Calculated properties

Ag3AsO4 in P-43n, Al substituting for As, 1 in 4 / r²SCAN+rVV10 / density of states N(E) averaged over approximately E_F ± 0.4 eV: 0.385 states/eV per atom
PdTi in P21/m / MACE-MPA-0 (machine-learned potential) (remark: doubtful) / volume per atom: 15.6 Å^3/atom; vs experiment: PdTi (Pm-3m): volume 16.08 Å³/atom (diffraction)
Ti2VPd8 in C2/m, (100) face, 13.1 Å thick film / OFR2 (remark: doubtful: it includes the strain energy of another functional's geometry) / surface energy per unit area: 2.19 J/m2
Mg8Ag6Sn, slab cut parallel to the (10-11) plane, around 13 Å in thickness, indices relative to the ordered structure's axes, outermost Ag exchanged for Li / HSE12s / calculated band gap E_g: 0.00 eV
EuZn2Sn2 in P4/nmm, neutral Sn vacancy (5-fold site), 30 atoms per supercell, pure elements as reference / DFT (r2SCAN) (remark: doubtful) / formation energy E_f: 0.86 eV
ScTiIr in P31m / DFT (r2SCAN) / density of states N(E) averaged over approximately E_F ± 0.4 eV: 0.989 states/eV per atom
RuNiCu in P3m1, Ir substituting for Ru, 1 in 9 / DFT (r2SCAN) / lattice constant a: 2.595 Å / c-axis lattice parameter: 6.212 Å / ⟨d⟩ from the doped site to its 12 NNs: 2.596 Å / ΔV/V (per-atom volumes): 0.278 %
YSi3 in I4/mmm, Ti substitutional on Y (17-fold site), substituted fraction x = 1/8 / DFT (r2SCAN) / substitution energy E_sub: 1.86 eV
Nb2Te in P4/nmm / HSE06+D3(BJ) / density of states N(E) averaged over approximately E_F ± 0.4 eV: 0.482 states/eV per atom
Mg4AuZn3 in R-3m, (10-10) face, 4.0 Å thick film / hybrid DFT (HSE06) / work function φ: 3.50 eV
Au6Si in P4/mmm, neutral Si vacancy, silicon-rich, 28 atoms/cell / r²SCAN+D4 (remark: doubtful) / formation energy E_f: 0.53 eV
Na5Cl4Br in C2/m, (010) face, 4.0 Å thick film / DFT (r2SCAN) / calculated min. direct gap: 5.065 eV
SrSc2S4 in Cmcm / DFT (r2SCAN) / hole conductivity effective mass (directional harmonic mean): 0.645 m_0
Sc6PtSe2 in P-62m, neutral interstitial Se, periodic cell with 27 atoms / optB88-vdW / density of states N(E) averaged over approximately E_F ± 0.4 eV: 0.887 states/eV per atom
wolframite-type gallium niobate, (010) face, 11.1 Å thick film / HISS+SOC / EA: 4.04 eV
Pt2Al3 in P-3m1, Ti substituting for Pt, 1 in 18 / r²SCAN+rVV10 / density of states N(E) averaged over approximately E_F ± 0.4 eV: 0.266 states/eV per atom